## In4Ga3AlN8 in Pm, -1% biaxial strain in the (001) plane
PET-OMAD-S (machine-learned potential) results
mean atomic volume: 13 Å3/atom

## palladium silicide (Pd₂Si) in Fm3̄m, (001)-plane biaxial strain: +1.5%
DFT (PBE) results
mean atomic volume: 16 Å3/atom
lab value: unstrained Pd2Si (P-62m): volume 13.94 Å³/atom (diffraction)

## ordered W₀.₅Mo₀.₅Se₂ in P6̄m2, (0001)-plane biaxial strain: +2%
rev-vdW-DF2 results
mean atomic volume: 21 Å3/atom

## lithium titanium oxide (Li₈TiO₆) in P6₃cm
rigid-ion Morse (force field) results
mean atomic volume: 10 Å3/atom

## iridium nickel silicide (IrNiSi₄) in R3̄m
DFT (PBEsol) results
mean atomic volume: 14 Å3/atom

## Si3C2Sn in P3m1, -1.2% biaxial strain in the (0001) plane
DFT (PBE) results
mean atomic volume: 16 Å3/atom

## ordered HfNb₀.₅Ta₀.₅Si₂ in Pmmm, at 12 GPa
PET-MAD-S 1.6 (machine-learned potential) results
mean atomic volume: 15 Å3/atom

## TaCo₂Ni intermetallic in Pmm2
PET-OMat-S (machine-learned potential) results
mean atomic volume: 12 Å3/atom

## PtIn₂ intermetallic in I4/mcm
DFT-LDA results
mean atomic volume: 20 Å3/atom
lab value: PtIn2 (Fm-3m): volume 21.37 Å³/atom (diffraction)

## hafnium tantalum niobium carbide (HfTa₂NbC₄) in R3m
DFT (PBEsol) results
mean atomic volume: 11 Å3/atom

## GeWO5 in I4mm, at 4 GPa
DFT (PBE) results
mean atomic volume: 16 Å3/atom

## Cu₃Ni intermetallic in I4/mmm, +2% axial strain in the [100] direction
DFT (PBEsol) results
mean atomic volume: 11 Å3/atom

## niobium tungsten sulfide (NbWS₄) in P6̄m2
GFN1-xTB (tight binding) results
mean atomic volume: 17 Å3/atom

## Ba2LaNbO6 in C2/m, -2% biaxial strain in the (100) plane
DFT (PBEsol) results
mean atomic volume: 16 Å3/atom
lab value: unstrained Ba2LaNbO6 (C2/m): volume 15.61 Å³/atom (300 K, diffraction)

## ordered ZnTe₀.₇₅S₀.₂₅ in P4̄3m
PET-OMAD-S (machine-learned potential) results
mean atomic volume: 26 Å3/atom

## ferroelectric orthorhombic ZrO₂, (100)-plane biaxial strain: +2%
rigid-ion Morse (force field) results
mean atomic volume: 12 Å3/atom
lab value: unstrained ZrO2 (Pca21): volume 11.28 Å³/atom (diffraction)

## CoAl in P213, +1.5% biaxial strain in the (111) plane
DFT (PBEsol) results
mean atomic volume: 12 Å3/atom

## BAs in P63/mmc
rev-vdW-DF2 results
mean atomic volume: 18 Å3/atom
lab value: BAs (F-43m): volume 13.63 Å³/atom (diffraction)

## chromium boride (Cr₃B₄) in Immm, (001)-plane biaxial strain: -1%
DFT (PBE) results
mean atomic volume: 8 Å3/atom
lab value: unstrained Cr3B4 (Immm): volume 8.20 Å³/atom (diffraction)

## BP in P6̄m2
rev-vdW-DF2 results
mean atomic volume: 16 Å3/atom
lab value: BP (F-43m): volume 11.77 Å³/atom (diffraction)

## akimotoite (MgSiO₃) in R3̄, (0001)-plane biaxial strain: -3%
r2SCAN meta-GGA results
mean atomic volume: 8 Å3/atom
lab value: unstrained MgSiO3 (R-3): volume 8.75 Å³/atom (diffraction)

## ordered WS₁.₅Se₀.₅ in Cm, (100)-plane biaxial strain: +1%
GFN1-xTB (tight binding) results
mean atomic volume: 18 Å3/atom

## 2H-InAs, (0001)-plane biaxial strain: +3%
GFN1-xTB (tight binding) results
mean atomic volume: 29 Å3/atom
lab value: unstrained InAs (F-43m): volume 27.79 Å³/atom (diffraction)

## magnesium zinc oxide (MgZn₂O₃) in Cmc2₁, Cmc21 ordering, 33% unlike pairs
rigid-ion Morse (force field) results
mean atomic volume: 12 Å3/atom